vdW-DF3-opt1 run on Ca3Zn in Pm-3m finished: N(E) within ~0.2 eV of EF = 1.326 states/eV per atom
WC run on SnLi₂K₂Se₄ in C2/m finished: formation enthalpy = -0.96 eV/atom
PBEsol run on Ga₂InYN₄ in I4̄ finished: orientationally averaged effective hole mass (harmonic average) = 1.278 m_e, VRH shear modulus G = 51.21 GPa, isotropic Young's modulus in the Voigt–Reuss–Hill (VRH) scheme = 137.9 GPa, C11 = 207.0 GPa, C12 = 126.1 GPa
PBEsol run on Sr₂SbBr in P4/mmm finished: VRH shear modulus G = 19.24 GPa, isotropic Young's modulus in the Voigt–Reuss–Hill (VRH) scheme = 47.84 GPa, C11 = 50.59 GPa, C12 = 27.46 GPa, C13 = 6.38 GPa, C33 = 101.3 GPa
PET-OMAD-S (machine-learned potential) run on PtTiSi in F4̄3m, at 8 gigapascals finished: average volume per atom = 15.9 Å3/atom
HISS run on NiAs-type ScTe in P63/mmc, -2% biaxial strain in the (11-20) plane (remark: doubtful) finished: average Fermi velocity = 5.004 10⁵ m/s
r2SCAN+D3(BJ) run on black phosphorus in Cmce finished: N(E) within ~0.2 eV of EF = 0.014 states/eV per atom
LDA run on ZnAgCuSiSe₄ in I4̄ finished: average volume per atom = 21.4 Å3/atom
HSE06+D3(BJ) run on sulphur trioxide in P2₁/c finished: computed bandgap = 7.77 eV
SevenNet-l3i5 (machine-learned potential) run on Al₃NiRu₂ in P4/mmm finished: minimum optical phonon frequency ω_min at the Γ point (imaginary modes negative) = 90.63 1/cm
HSE12 run on Heusler GaMnCo₂, under uniaxial strain of +1.6% in the [110] direction (remark: doubtful) finished: minimum optical phonon frequency ω_min at the Γ point (imaginary modes negative) = 165.4 1/cm
r2SCAN+D3(BJ)-ATM run on aluminum nitride in Fm3̄m, ε_biax = -3.6% in the (001) plane (remark: without LO-TO splitting) finished: highest optical phonon frequency at Γ = 628 1/cm [measured: AlN (F-43m): highest zone-centre phonon = 646 cm⁻¹ (film, infrared spectroscopic ellipsometry)]
MS-PBEl run on CuNi₃Fe₂ in P4/mmm finished: N(E) within ~0.2 eV of EF = 0.626 states/eV per atom, spin polarization P close to the Fermi level = -52.49 %, maximum atom-resolved spin moment = 2.742 μB
r2SCAN run on AgAsSe in Pnma finished: average volume per atom = 25.6 Å3/atom
PBEsol run on AlInCuLiTe₂S₂ in P1 finished: longitudinal wave speed cL in a polycrystal = 4.032 km/s, transverse wave speed cT in a polycrystalline solid = 2.091 km/s, elastic Debye temperature θD = 241.0 K
r2SCAN run on Co₃YB₂ in P6/mmm, at 15 gigapascals finished: average volume per atom = 10.0 Å3/atom [measured: Co3YB2 (P6/mmm) at ambient pressure: volume = 11.18 Å³/atom (diffraction)]
B1WC run on Li₅NBr₂ in Immm, +1.12% shear, axes [010] and [100] finished: computed minimum direct energy gap = 3.480 eV, strain energy = 0.167 meV atom⁻¹, σ_shear = 0.287 GPa
LDA run on PbSn₂Au₃ in R32 finished: formation enthalpy = -0.18 eV/atom
PBEsol run on Sr₄N₂BrI in R3̄m finished: average volume per atom = 24.9 Å3/atom
r2SCAN run on Zn₃CdMgS₅ in R3m finished: minimum optical phonon frequency ω_min at the Γ point (imaginary modes negative) = 36.06 1/cm, mean high-frequency relative permittivity = 5.079, zero-frequency electronic refractive index (directional average) = 2.254, double refraction (ne − no) = 0.002
PET-MAD-S 1.6 (machine-learned potential) run on Ti₅NbC₆ in P3̄m1, under uniaxial strain of +1.5% in the [0001] direction finished: average volume per atom = 10.5 Å3/atom
N12 run on Cu2Ga2STe3 in C2 finished: orientationally averaged effective hole mass (harmonic average) = 0.225 m_e, VRH shear modulus G = 28.17 GPa, isotropic Young's modulus in the Voigt–Reuss–Hill (VRH) scheme = 72.63 GPa, Voigt-Reuss-Hill Poisson ratio ν_VRH = 0.289, longitudinal wave speed cL in a polycrystal = 4.064 km/s
PBEsol run on HfSrAs₂O₈ in P3̄m1 finished: computed bandgap = 3.74 eV
PET-MAD-S 1.6 (machine-learned potential) run on In2Al2P3As in P-4m2, +3% uniaxial strain along [110] finished: strain energy = 4.714 meV atom⁻¹, uniaxial normal stress (compression negative) = 2.176 GPa